{"formula": "SiSn", "sg": "Ama2", "xc": "PET-MAD-S 1.6 (machine-learned potential)", "mean atomic volume [Å³ per atom]": 27}
{"formula": "PbCdS₂", "sg": "P-4m2", "xc": "HSE06@PBE", "theoretical smallest valence-to-conduction band gap at the same k-point [eV]": 1.898}
{"formula": "Fe₂Li₆Na₈O₉", "sg": "P1", "xc": "PBE+U", "lattice parameter along the a axis [Å]": 6.272, "unit cell dimension b [Å]": 6.320, "c [Å]": 8.991}
{"formula": "NiCrSb", "sg": "P-62m", "case": "+1% equibiaxial strain in (0001)", "xc": "DFT-PBEsol", "net spin moment [Bohr magnetons per atom]": 1.0}
{"formula": "NiPdTi₂Si₄", "sg": "Pm", "case": "under an applied pressure of 4.5 GPa", "xc": "DFT-PBEsol", "density of states within about 0.2 eV of the Fermi energy [states/eV per atom]": 0.437}
{"formula": "LiNbO3-type zinc metagermanate", "case": "-1% equibiaxial strain in (10-10)", "xc": "GLLB-SC", "hole effective mass (harmonic mean over directions) [mₑ]": 3.242}
{"formula": "ZnMgSe₂", "sg": "P3m1", "xc": "DFT-PBE", "remark": "without LO-TO splitting", "ω_max(Γ) [cm⁻¹]": 282}
{"formula": "cubic antiperovskite SnSr₃O", "xc": "DFT (r2SCAN)", "remark": "doubtful: so small a gap may close between the k-points", "theoretical band gap Eg [eV]": 0.0}
{"formula": "Al4SbAs3", "sg": "P-43m", "case": "+1.5% biaxial strain in the (001) plane", "xc": "DFT-PBEsol", "mean atomic volume [Å³ per atom]": 25}
{"formula": "purple plague (AuAl₂)", "sg": "Fm-3m", "experimental value": "volume = 18.00 Å³/atom (diffraction)", "xc": "DFT-PBEsol", "mean atomic volume [Å³ per atom]": 18}
{"formula": "HgNa₂O₂", "sg": "I4/mmm", "case": "under biaxial strain of +2.4% in the (001) plane, other dimensions fixed", "xc": "PW91", "electron effective mass [mₑ]": 0.56}
{"formula": "Sn", "sg": "Immm", "xc": "rVV10", "density of states within about 0.4 eV of the Fermi energy [states/eV per atom]": 0.581, "relative energy ΔE (β-Sn structure = 0) [meV per atom]": 21.05}